Calculated properties

When a 2D slab of BiSb3Se6 is calculated with LAK (remark: doubtful: it includes the strain energy of another functional's geometry), the formation energy is -0.2 eV/atom. We ran MACE-MPA-0 (machine-learned potential) on Zn2PbSn in Pm (+1% isotropic strain within the (001) plane) (remark: doubtful) and found that its strain energy Es is 0.605 meV atom⁻¹ and its average in-plane stress (tensile positive) is 0.399 GPa. We ran r²SCAN on Mn4PtNi5 in P4/mmm and found that its magnetization M is 1.9 Bohr magnetons per atom. When TaNb2WC4 in Pmm2 is calculated with GGA-PBEsol, the unit-cell parameter a is 2.849 Å, the b-axis lattice constant is 2.984 Å, the c is 10.38 Å, the ρ is 11.26 g cm⁻³, the nearest-neighbor distance averaged over all atoms is 2.225 Å and the d_min(C–first shell) is 2.177 Å. When Co6Cu in R-3m (+2% isotropic strain within the (0001) plane) is calculated with LDA, the magnetization M is 1.3 Bohr magnetons per atom. When Na2PdC2 in P-3m1 (+2.4% biaxial strain in the (0001) plane, other dimensions held) is calculated with GGA-PBEsol (remark: without LO-TO splitting), the highest phonon wavenumber at q = 0 (without LO–TO splitting) is 1835 1/cm. Experiment gives unstrained Na2PdC2 (P-3m1) a highest zone-centre phonon of 1862 cm⁻¹ (powder, Raman). When TiWCSi in R3m is calculated with r²SCAN, the ρ is 8.638 g cm⁻³, the nearest-neighbor distance averaged over all atoms is 2.244 Å, the unit-cell parameter a is 3.074 Å, the c is 19.16 Å and the average W-site bond length (3 nearest neighbors) is 2.123 Å. We ran PBE+D3(BJ) on rosiaite-type SrSb2O6 (+3% isotropic strain within the (0001) plane) and found that its strain energy Es is 20.35 meV atom⁻¹ and its average in-plane stress (tensile positive) is 7.066 GPa.